* AlB5N6 (space group P3m1), -1.2% biaxial strain in the (10-10) plane: PBE0@PBE computed bandgap energy 5.48 eV
* monoclinic Ru2GeSi (space group #4): LAK computed bandgap energy 0.28 eV; vs experiment: RuSi0.5Ge0.5 (alloy, P213): band gap = 0.2 eV (electrical transport)
* ferroelectric LiTaO3, +2.25% shear strain between [0001] and [11-20]: LAK computed bandgap energy 4.51 eV; vs experiment: unstrained LiTaO3 (R3c): band gap = 4.6 eV
* NbAu2 (space group P6/mmm), +3% biaxial strain in the (0001) plane: PBEsol+DMFT computed bandgap energy 0.00 eV
* tetragonal K2VI5Br (space group #107): DFT-PBEsol (remark: doubtful: the gap is so narrow that the bands may be crossed or inverted) computed bandgap energy 0.12 eV
* YSc2Al2N5 (space group C2/m), +1% biaxial strain in the (001) plane: DFT (r2SCAN) computed bandgap energy 1.19 eV
* tetragonal TiNbMo6 (space group #123), +4.5% shear strain between [110] and [001]: LDA (VWN) computed bandgap energy 0.00 eV
* monoclinic MgLaIrGe2 (space group #5): DFT (r2SCAN) computed bandgap energy 0.00 eV
* tetragonal FePbGe (space group #132): DFT-PBEsol computed bandgap energy 0.00 eV
* cubic SrPbZrVO6 (space group #216), on the lattice of SrCaZrVO6: DFT-PBEsol computed bandgap energy 0.00 eV
* monoclinic Sn2SeTe (space group #8), +1% uniaxial strain along [100]: hybrid DFT (HSE06) computed bandgap energy 0.63 eV
* Ge2C3 (space group Imm2), on the lattice of Si2C3: rev-vdW-DF2 computed bandgap energy 0.00 eV
* LiAlS2 (space group R-3m): hybrid DFT (HSE06) computed bandgap energy 2.92 eV
* Ba2PtCu (space group R3m), -1.5% biaxial strain in the (0001) plane: DFT (r2SCAN) computed bandgap energy 0.00 eV
* orthorhombic Sc2Se3 (space group #70), +3% uniaxial strain along [001], other dimensions held: DFT (r2SCAN) computed bandgap energy 0.99 eV; vs experiment: unstrained Sc2Se3 (Fddd): band gap = 2.13 eV
* trigonal MgPb5Se2Te4 (space group #156): DFT-PBEsol computed bandgap energy 0.73 eV
* monoclinic BaSn2O3 (space group #15), at 0.5 GPa: DFT (r2SCAN) computed bandgap energy 1.36 eV
* tetragonal In5N3As2 (space group #139): DFT-PBEsol computed bandgap energy 0.00 eV
* Mg3Cd2BeSe6 (space group P3m1): SG4 computed bandgap energy 1.29 eV
* Zn2Sb2O7 (space group C2/m), +2.4% uniaxial strain along [001], other dimensions held: GW (G₀W₀@HSE06) computed bandgap energy 4.22 eV
* SnPb4S2Te3 (space group I4mm), +0.8% biaxial strain in the (001) plane: rSCAN computed bandgap energy 0.29 eV
* cubic AlN (space group #216), at 12 GPa: DD-PBE0 computed bandgap energy 5.10 eV; vs experiment: AlN (zincblende, F-43m) at ambient pressure: band gap = 5.34 eV
* orthorhombic AlPb2NbO6 (space group #38): HSE06@PBE computed bandgap energy 2.97 eV
* monoclinic Sn2Cr3S8 (space group #12): hybrid DFT (HSE06) computed bandgap energy 0.00 eV
* tetragonal TiMo8 (space group #139): hybrid DFT (HSE06) computed bandgap energy 0.00 eV
* orthorhombic NaMg3CdP3 (space group #25): DFT (r2SCAN) computed bandgap energy 1.07 eV
* B20 CrGe (space group P213), at 9 GPa: PBEsol+DMFT computed bandgap energy 0.00 eV
* monoclinic Sb2O3 (space group #12): HSE06+D3 computed bandgap energy 2.10 eV; vs experiment: Sb2O3 (phase not stated): band gap = 4.2 eV
* Sc2InS (space group R-3m): AM05 computed bandgap energy 0.00 eV
* orthorhombic PdSn4 (space group #68), +3% uniaxial strain along [100], other dimensions held: MS1 computed bandgap energy 0.00 eV
* monoclinic Cd3S2Te (space group #8): hybrid DFT (HSE06) computed bandgap energy 1.38 eV
* trigonal RaCrSeO6 (space group #149), at 6 GPa: HSEsol computed bandgap energy 0.00 eV